Computed values

Li2ZnSiS4 (I-4), (100) surface, 13.8 Å film
functional: HISS
remark: doubtful: it includes the strain energy of another functional's geometry
E_surf: 0.6 J m-2

BiSiTe3 (P-31m)
functional: HSE06+D3
computed bandgap: 1.3 eV
measured: BiSiTe3 (R-3): band gap = 0.25 eV (infrared absorption edge)